DFT results

MnTaGaC in P-3m1
functional: PBEsol
frequency of the lowest Γ-point optical mode (negative values denote imaginary frequencies): 75.02 cm-1

CuAuAl2S4 in I-4
functional: HSE06
volume: 19.8 Å³/atom

Ga2Te5 in I4/m, -2.4% uniaxial strain along [001]
functional: AM05
volume: 30.9 Å³/atom

Ti3NbRu4 in Pmmm
functional: PBEsol
density of states N(E) averaged over approximately EF ± 0.2 eV: 0.468 states/eV per atom
GH: 108.3 GPa
Hill Young's modulus EH: 282.4 GPa
Poisson's ratio νH in the Hill approximation: 0.304
speed of sound (longitudinal, polycrystalline): 6.471 km s⁻¹
polycrystalline transverse sound velocity: 3.433 km s⁻¹

NbMoRh2Al4 in P-4m2
functional: LDA
volume: 14.5 Å³/atom

InGa4As4Sb in Cm
functional: HSE06
conduction-band effective mass: 0.04 m_0

Cs4ZnSb2 in R-3m
functional: r²SCAN
theoretical VBM–CBM gap: 1.22 eV

ZrRh2Cu in P4/mmm
functional: r2SCAN+SOC
volume: 14.8 Å³/atom

MgCu2SiSeTe3 in Cm, +1.5% biaxial strain in the (001) plane
functional: PBEsol
strain energy per atom: 2.218 meV per atom
average in-plane normal stress (+ tensile, − compressive): 0.914 GPa

ZrO2 in P42/nmc
functional: HSE06
remark: doubtful: it includes the strain energy of another functional's geometry
formation energy: -3.62 eV per atom
experimental value: ZrO2 (monoclinic, P21/c): formation enthalpy -1100.6 kJ/mol (298 K)

Ag2ZnSiSSe3 in Cm, -2.4% biaxial strain in the (100) plane, other dimensions held
functional: r²SCAN
theoretical VBM–CBM gap: 1.14 eV

Nb3CoAl3Si2 in P-62m
functional: PBEsol
volume: 14.5 Å³/atom

Ca4CoCuAg2N2 in I4/mmm, on the lattice of Sr4CoCuAg2N2
functional: r2SCAN+rVV10
density of states N(E) averaged over approximately EF ± 0.2 eV: 0.439 states/eV per atom
DOS spin polarization near EF: -24.23 %
largest on-site spin moment: 1.662 μ_B

Ti2AuC in R-3m
functional: r2SCAN+SOC
volume: 13.8 Å³/atom

K2La2SSe3 in P3m1
functional: SevenNet-0+D3(BJ) (machine-learned potential)
stiffness matrix element C44: 18.28 GPa
Poisson's ratio νH in the Hill approximation: 0.290
speed of sound (longitudinal, polycrystalline): 3.806 km s⁻¹
polycrystalline transverse sound velocity: 2.070 km s⁻¹
Debye temperature derived from elastic moduli: 219.5 K

K2AgRhH6 in P-3m1
functional: r²SCAN
volume: 15.0 Å³/atom

Tl2SrSnTe4 in I-42m
functional: r²SCAN
formation energy: -0.73 eV per atom

YSi2NbO8 in I-4m2
functional: HSE06
theoretical VBM–CBM gap: 4.24 eV

Ba2GeO4 in I4/mmm
functional: PET-OMAD-S (machine-learned potential)
κl,avg (300 K): 5.290 W m⁻¹ K⁻¹
κL perpendicular to c at room temperature: 6.196 W m⁻¹ K⁻¹
phonon thermal conductivity along the c-axis at room temperature: 3.477 W m⁻¹ K⁻¹
directionally averaged lattice thermal conductivity at room temperature without isotope scattering: 5.307 W m⁻¹ K⁻¹

FePt4 in C2/m
functional: PBEsol+DMFT
largest long-lived d-shell local moment in the paramagnetic state: 2.655 μ_B
max. instantaneous d moment: 2.865 μ_B

Li3RhO4 in Cmmm, +1% biaxial strain in the (010) plane
functional: revPBE0
magnetic moment per atom: 0.00 μB per atom

ordered Al2Se1.5S1.5 in Cm, +1% uniaxial strain along [001]
functional: rVV10
frequency of the lowest Γ-point optical mode (negative values denote imaginary frequencies): 51.43 cm-1

galena (PbS)
functional: HISS
volume: 26.3 Å³/atom
experimental value: volume 25.91 Å³/atom (150 K, diffraction)

LaPtI in P-3m1
functional: rVV10
frequency of the lowest Γ-point optical mode (negative values denote imaginary frequencies): 44.49 cm-1

ordered CdSe0.25Te0.75 in Pm, -0.5% biaxial strain in the (001) plane
functional: HSE06
theoretical VBM–CBM gap: 1.30 eV

Li2Ga in Cmcm
functional: HSE06
frequency of the lowest Γ-point optical mode (negative values denote imaginary frequencies): 79.27 cm-1

W3Mo in Fm-3m
functional: mBEEF
mean carrier speed at the Fermi energy: 5.606 10⁵ m/s

Nb2PdNiZn2In2 in P-4m2
functional: r²SCAN
volume: 16.2 Å³/atom

Zn2Y2Cu2As3P in Cm, +1% biaxial strain in the (001) plane
functional: HSE06
volume: 19.5 Å³/atom

trigonal BaSi2 in P-3m1
functional: rMS-RPBEl
density of states N(E) averaged over approximately EF ± 0.2 eV: 0.271 states/eV per atom
mean carrier speed at the Fermi energy: 5.627 10⁵ m/s

Lu2PdAg in P4/mmm
functional: WC
density of states N(E) averaged over approximately EF ± 0.2 eV: 0.662 states/eV per atom
mean carrier speed at the Fermi energy: 5.824 10⁵ m/s

FeRh3Al2 in P4/mmm, -1.5% uniaxial strain along [100]
functional: PBEsol
density of states N(E) averaged over approximately EF ± 0.2 eV: 0.500 states/eV per atom
DOS spin polarization near EF: -63.54 %
largest on-site spin moment: 3.157 μ_B
strain energy per atom: 1.936 meV per atom
tension-positive uniaxial stress: -3.396 GPa